DFT results

Calculations on lithium thioantimonate in I4̄3m with r2SCAN yield a volume of 20 Å³ per atom.
Calculations on Na₃NiO₄ in Pmn2₁ with r²SCAN+U yield a volume of 12 Å³ per atom.
With r2SCAN, we obtain for tetragonal ruthenium sesquisilicide a volume of 14 Å³ per atom. In experiments on Ru2Si3 (P-4c2), the volume is 13.47 Å³/atom (diffraction).
With r2SCAN, we obtain for K₄Cu₃MnF₁₂ in P4₂/mmc a volume of 13 Å³ per atom.
With r²SCAN+U, we obtain for LiFe₃O₄ in Pmmn a volume of 11 Å³ per atom.
With r²SCAN+rVV10, we obtain for sodium triborate in C2/c a volume of 10 Å³ per atom. When NaB3O5 (P21/c) is measured, the volume is 11.12 Å³/atom (diffraction).
With r²SCAN+D3, we obtain for PH₂Cl₃ in R3̄ a volume of 20 Å³ per atom.
With r²SCAN+D4, we obtain for Li₃SbSI₄ in P2₁ a volume of 35 Å³ per atom.